DFT results

S2O3Cl3 (space group C2) / r2SCAN+D4 / magnetic moment: 0.00 μB per atom
NaMgMn2O4 (space group P-1) / r2SCAN+U / magnetic moment: 0.00 μB per atom
La2Sb2AsTe (space group P4/nmm) / r2SCAN+rVV10 / magnetic moment: 0.00 μB per atom
K2HgRuCl6 (space group Fm-3m) / r2SCAN+rVV10 (remark: the magnetic order is undecided) / magnetic moment: 0.00 μB per atom
BaCo2Ru2B4 (space group P-4) / DFT (PBE) / magnetic moment: 0.00 μB per atom
Cs2In3I11 (space group C2) / DFT (PBE) / magnetic moment: 0.00 μB per atom
RbCON4H (space group P-1) / r2SCAN meta-GGA / magnetic moment: 0.00 μB per atom
GdPt7 (space group Fm-3m) / DFT (PBE) / magnetic moment: 0.87 μB per atom
K2TaWO6 (space group I4/mmm) / r2SCAN meta-GGA / magnetic moment: 0.00 μB per atom
TcH2 (space group Fm-3m) / r2SCAN meta-GGA / magnetic moment: 0.00 μB per atom
PH3S (space group P-1) / r2SCAN+D4 / magnetic moment: 0.00 μB per atom
Cs2HgSn (space group P63/mmc) / r2SCAN meta-GGA / magnetic moment: 0.00 μB per atom
LuAgOSe (space group P4/nmm) / r2SCAN+rVV10 / magnetic moment: 0.00 μB per atom
WMoNi2Ir2 (space group P21/m) / DFT-LDA / magnetic moment: 0.00 μB per atom
Cs2NiAuO4 (space group C2/m) / r2SCAN+U (remark: the magnetic order is undecided) / magnetic moment: 0.12 μB per atom
UPS (space group P4/nmm) / DFT-LDA (remark: the magnetic order is undecided) / magnetic moment: 0.00 μB per atom; vs lab value: saturation moment per atom = 0.3467 μB (5 K, spontaneous moment from easy-axis magnetisation)